Calculated properties

RPBE gives AlInO3 in Pm-3m a volume of 10.5 Å^3/atom. PET-OMAD-S (machine-learned potential) predicts that MgLu2C2 in P-3m1 (remark: without LO-TO splitting) has a highest-frequency Γ mode without LO–TO splitting of 436 cm^-1. In experiments on MgGeO3 (Pbca), the optical gap is 5.68 eV (polycrystal, 295 K, diffuse reflectance). PBE gives magnesium metagermanate ilmenite a theoretical bandgap energy of 3.64 eV. SCAN gives Al2F2MgN2 in F-43m a theoretical bandgap energy of 1.51 eV.